DFT results

* manganese germanium nitride (MnGeN₂) [P3m1, no. 156], (0001) biaxial strain, ε = -1%: PBE (remark: not the ground state) lattice strain perpendicular to the (0001) planes 0.428 %
* Pd₂AgLi [Fm3̄m, no. 225]: r2SCAN average Fermi velocity 4.269 10⁵ m/s
* ordered In₀.₅Ga₀.₅Te [P4/ncc, no. 130]: vdW-DF-cx (remark: doubtful: it includes the strain energy of another functional's geometry) relative energy E_rel (reference: P3m1 structure) -22.02 meV atom⁻¹
* CdSnP2 [R3m], -2.4% uniaxial strain along [1-100], other dimensions held: PBEsol ⟨dNN⟩ 2.481 angstrom, shortest Cd–neighbor distance in the first coordination shell 2.463 angstrom, longest Cd–neighbour distance in the first coordination sphere 2.602 angstrom
* ScGaAlN3 [P3m1]: GW (G0W0@PBE) calculated lowest direct bandgap 3.324 eV
* TmCu2In [Fm-3m]: r2SCAN enthalpy of formation -0.23 eV atom⁻¹
* SbVSe₄, freestanding sheet, uniaxially strained in-plane by +0.8%, normal to a shortest lattice vector: PBEsol (remark: doubtful) spin polarisation near the Fermi level 37.88 %
* MnNi2Al [Fm-3m], -3% uniaxial strain along [001]: SevenNet-0 (machine-learned potential) volume per atom 12.1 Å³/atom
* ordered Sn₀.₂₅Si₀.₂₅Ge₀.₅ [P3m1, no. 156]: GFN1-xTB (tight binding) volume per atom 25.5 Å³/atom
* ordered In₀.₅Ga₀.₅As [P3m1, no. 156], (0001) biaxial strain, ε = -1%: r²SCANh calculated bandgap energy 0.32 eV [experimental value: In0.5Ga0.5As (alloy): band gap 0.8 eV (polycrystal, 100 K, direct, n = 5e16 to 2.5e18 cm-3, photoconductivity)]
* ScInAl2N4 [P3m1], -2.25% biaxial strain in the (11-20) plane, other dimensions held: HSE06 calculated lowest direct bandgap 2.869 eV
* AlGa₂P₂As [Imm2, no. 44]: PBE enthalpy of formation -0.45 eV atom⁻¹
* ZrAl3-type MnPd₃, magnetic moments reversed on every other (001) plane: PBE volume per atom 15.1 Å³/atom [experimental value: MnPd3 (I4/mmm): volume 14.83 Å³/atom (diffraction)]
* CdVO₂Se [P4/mmm, no. 123]: PBE density of states N(E) averaged over approximately EF ± 0.2 eV 0.339 states/eV per atom, spin polarisation near the Fermi level 68.33 %, maximum site-projected spin moment 0.830 Bohr magnetons
* willemite-II Si3N4 [I-43d]: PBEsol relative energy E_rel (reference: P63/m structure) 83.98 meV atom⁻¹
* Cd3ZnS3Se [R3m], +1.6% biaxial strain in the (10-10) plane: Stillinger-Weber (force field) volume per atom 24.8 Å³/atom
* ordered Ga₀.₈Al₀.₂As [I4̄, no. 82]: PBE me* 0.03 mₑ
* La₂BiFeO₆ [R3̄, no. 148]: PBEsol enthalpy of formation -2.32 eV atom⁻¹
* delta-niobium mononitride: LDA (remark: doubtful) density of states N(E) averaged over approximately EF ± 0.2 eV 0.432 states/eV per atom
* ScGe₂SbTe₅ [P3m1, no. 156]: HSE03 calculated lowest direct bandgap 0.588 eV
* GaBAs₂ [P4̄m2, no. 115]: PBEsol volume per atom 17.8 Å³/atom
* LiIn₃ [Pm3̄m, no. 221]: r2SCAN volume per atom 22.9 Å³/atom
* Pd₅In₃ [Pbam, no. 55], (010) biaxial strain, ε = -0.5%: PBE unit-cell edge length a 5.721 angstrom, lattice parameter b 11.38 angstrom, unit cell dimension c 4.223 angstrom, ρ_calc 10.59 g/cm^3, ⟨dNN⟩ 2.768 angstrom, shortest Pd–neighbor distance in the first coordination shell 2.721 angstrom [experimental value: Pd5In3 (Pbam): a = 5.6, b = 11.02, c = 4.239 Å (diffraction, on the paper's own axes)]
* Sr2ZrSnO6 [Fm-3m]: SevenNet-l3i5 (machine-learned potential) enthalpy of formation -2.71 eV atom⁻¹
* CuZrTeO₆ [P4₂nm, no. 102]: PBEsol maximum site-projected spin moment 0.627 Bohr magnetons
* Mg3SeTe2 [I-4m2]: LDA ΘD (elastic) 203.5 K
* SnPtSe4, sheet, +2.4% biaxial strain in its plane: PBE strain energy per atom 12.12 meV atom⁻¹, avg. in-plane σ2D (tension > 0) 1.831 N/m
* La₂AuGe₃Si₃ [Amm2, no. 38], under 4 GPa: SCAN density of states N(E) averaged over approximately EF ± 0.2 eV 0.222 states/eV per atom
* TiNbGe4 [F222], -3% biaxial strain in the (001) plane: CHGNet 0.3.0 (machine-learned potential) strain energy per atom 21.13 meV atom⁻¹, average in-plane stress (σxx + σyy)/2 (tensile > 0) -6.170 GPa
* TaMoS₂Se₂ [P3m1, no. 156], (0001) biaxial strain, ε = -1.5%: r2SCAN density of states N(E) averaged over approximately EF ± 0.4 eV 0.336 states/eV per atom
* VTaSe4 [P-6m2], -1% biaxial strain in the (0001) plane: PBE+D3(BJ) net magnetization 0.17 μB per atom
* NaLiNb₂O₆ [R3, no. 146], shear strain of +1.5% between the [0001] and [112̄0] directions: PBE harmonic average of the effective mass of holes over crystal directions 2.756 mₑ, strain energy per atom 0.263 meV atom⁻¹, shear stress 0.476 GPa